Calculated properties

Q: What does DFT (PBE) give for CdPbS2 (P4/mmm) (at 4 GPa)?
A: The cell volume per atom is 22.6 Å^3/atom.

Q: What does PW91 give for MoP2 (molybdenum diphosphide) (C2/m)?
A: The electronic density of states near the Fermi level (within about 0.2 eV) is 0.245 states/eV per atom.

Task: estimate the GFN1-xTB (tight binding) result for Ag (elemental silver).
Answer: cell volume per atom 18.9 Å^3/atom
Experiment gives Ag (Fm-3m) a volume of 16.87 Å³/atom (diffraction).

Q: What does GFN1-xTB (tight binding) give for WMoS2Se2 (R3m) (at 1 GPa)?
A: The cell volume per atom is 17.8 Å^3/atom.